First-principles data

Task: estimate the optB88-vdW result for TiMo3 [R-3m] (under biaxial strain of +1.5% in the (11-20) plane).
Answer: N(E) within ~0.2 eV of EF 0.801 states/eV per atom and mean Fermi speed 5.431 10⁵ m/s

Task: estimate the MS2 result for LaGa2Si2 [P-3m1].
Answer: N(E) within ~0.2 eV of EF 0.387 states/eV per atom

Q: What does DFT-HSE06 give for Mg5Pd4Fe [P4/mmm] (remark: doubtful)?
A: The N(E) within ~0.2 eV of EF is 0.262 states/eV per atom.

Q: What does vdW-DF2 give for Cd2Sn2ZnSe5 [R3m] (P = 1.5 GPa)?
A: The N(E) within ~0.2 eV of EF is 0.127 states/eV per atom.

Task: estimate the DFT-PBEsol result for Ti4Ru5Al [P4/mmm] ([100] axis strained uniaxially by -2.4%).
Answer: N(E) within ~0.2 eV of EF 0.257 states/eV per atom, ΔE vs. the undeformed cell 10.71 meV/atom and stress along the uniaxial loading direction (positive for tension) -9.957 GPa

Task: estimate the DFT-HSE06 result for MoCo3Si5 [P3m1].
Answer: N(E) within ~0.2 eV of EF 0.140 states/eV per atom

Task: estimate the MS0 result for Hf3IrAu2Al3 [P-62m] (P = 4 GPa).
Answer: N(E) within ~0.2 eV of EF 0.444 states/eV per atom

Task: estimate the mTASK result for Sr2PdPtAu2Al4 [Amm2].
Answer: N(E) within ~0.2 eV of EF 0.436 states/eV per atom

Q: What does DFT-PBEsol give for La5RuSe4 [I4/m]?
A: The N(E) within ~0.2 eV of EF is 0.932 states/eV per atom.

Q: What does DFT-PBEsol give for K2NiF4-type Sr2VO4?
A: The N(E) within ~0.2 eV of EF is 0.325 states/eV per atom, the spin polarisation in the vicinity of the Fermi level is 82.51 % and the maximum local spin moment is 0.588 μ_B.

Task: estimate the PBEsol+D3(BJ) result for InHgO [Cmme].
Answer: N(E) within ~0.2 eV of EF 0.343 states/eV per atom

Q: What does DFT-r2SCAN give for La4CoBiSb [Amm2] (-1.5% uniaxial strain along [100])?
A: The N(E) within ~0.2 eV of EF is 0.661 states/eV per atom, the ΔE vs. the undeformed cell is 2.026 meV/atom and the stress along the uniaxial loading direction (positive for tension) is -1.518 GPa.

Q: What does rVV10 give for MgHg3S2Se2 [R-3m]?
A: The N(E) within ~0.2 eV of EF is 0.425 states/eV per atom.

Task: estimate the MS-B86bl result for Au3BiO6 [Cmmm].
Answer: N(E) within ~0.2 eV of EF 0.469 states/eV per atom

Task: estimate the AM05 result for Sc6ZrSnO2 [Cm].
Answer: N(E) within ~0.2 eV of EF 1.040 states/eV per atom

Q: What does WC give for ScPt6Cd [P4/mmm] (fixed ScPt6Zn cell)?
A: The N(E) within ~0.2 eV of EF is 0.802 states/eV per atom.

Q: What does SG4 give for Ta4V5 [I4/mmm] (fixed Ta4Nb5 cell)?
A: The N(E) within ~0.2 eV of EF is 1.873 states/eV per atom.

Task: estimate the optB88-vdW result for LaRuPbSi [P21/m] (+2% uniaxial strain along [010], other dimensions held).
Answer: N(E) within ~0.2 eV of EF 0.406 states/eV per atom

Task: estimate the AM05 result for Sc5RuAu4 [P4/mmm].
Answer: N(E) within ~0.2 eV of EF 0.711 states/eV per atom

Task: estimate the r²SCAN+rVV10 result for VW2Se4Te2 [P3m1] (fixed TaW2Se4Te2 cell).
Answer: N(E) within ~0.2 eV of EF 0.082 states/eV per atom, spin polarisation in the vicinity of the Fermi level -85.19 % and maximum local spin moment 1.100 μ_B

Q: What does SOGGA11 give for Ti4AuC2As [P-6m2] ([11-20] axis strained uniaxially by +3%)?
A: The N(E) within ~0.2 eV of EF is 0.734 states/eV per atom, the ΔE vs. the undeformed cell is 5.686 meV/atom and the stress along the uniaxial loading direction (positive for tension) is 4.663 GPa.

In experiments on Mn3N2 (I4/mmm), the ordered moment is 3.4 μB (for Mn, 11 K, neutron powder diffraction).
Q: What does DFT-r2SCAN give for manganese(II) nitride (Mn3N2) [I4/mmm] (remark: not the ground state)?
A: The N(E) within ~0.2 eV of EF is 0.562 states/eV per atom, the spin polarisation in the vicinity of the Fermi level is 7.53 % and the maximum local spin moment is 3.129 μ_B.

Task: estimate the optB88-vdW result for Ti4VIn3 [I4/mmm].
Answer: N(E) within ~0.2 eV of EF 0.648 states/eV per atom

Task: estimate the DFT-PBEsol result for Cs2TcFCl5 [I4mm].
Answer: N(E) within ~0.2 eV of EF 1.587 states/eV per atom, G_Hill 5.81 GPa, VRH-averaged elastic modulus E 14.92 GPa, c11 17.13 GPa, c12 6.11 GPa and c13 9.67 GPa

Task: estimate the DFT-PBEsol result for Co3Pd5 [P4/mmm] (-1.5% biaxial strain in the (001) plane).
Answer: N(E) within ~0.2 eV of EF 0.991 states/eV per atom, spin polarisation in the vicinity of the Fermi level -65.93 %, maximum local spin moment 1.952 μ_B, magnetocrystalline anisotropy energy (MAE, easy axis positive) -0.038 meV/atom, magnetocrystalline anisotropy energy density (positive for an easy axis) -0.470 MJ/m³ and μ_orb of the most magnetic element 0.098 μ_B

Task: estimate the DFT-HSE06 result for Mn4VPtC2 [Immm].
Answer: N(E) within ~0.2 eV of EF 0.448 states/eV per atom

Q: What does AM05 give for Cr3Sn [Pm-3n]?
A: The N(E) within ~0.2 eV of EF is 0.948 states/eV per atom.

Task: estimate the DFT-PBEsol result for YScAu2Si2 [P3m1] (remark: doubtful: the average over energy may be far from the value at the Fermi level itself, and can even change the other way).
Answer: N(E) within ~0.2 eV of EF 0.367 states/eV per atom

Q: What does rev-vdW-DF2 give for rock-salt cadmium(II) oxide (under biaxial strain of -1% in the (001) plane)?
A: The N(E) within ~0.2 eV of EF is 0.201 states/eV per atom, the mean Fermi speed is 2.181 10⁵ m/s, the ΔE vs. the undeformed cell is 1.835 meV/atom and the average in-plane stress (tensile positive) is -2.102 GPa.

Q: What does MVS give for Cr3Fe [Cmcm] (remark: doubtful: the cells may be in different spin or electronic states, so their differences needn't come from the stated change)?
A: The N(E) within ~0.2 eV of EF is 0.987 states/eV per atom.

Q: What does GAM give for VNi5 [C2/m]?
A: The N(E) within ~0.2 eV of EF is 1.086 states/eV per atom.

Q: What does PBEsol+SOC give for U2NiZnSn2 [P-6m2] (+3% biaxial strain in the (0001) plane)?
A: The N(E) within ~0.2 eV of EF is 1.510 states/eV per atom, the maximum local spin moment is 2.212 μ_B and the maximum absolute local orbital moment is 1.042 μ_B.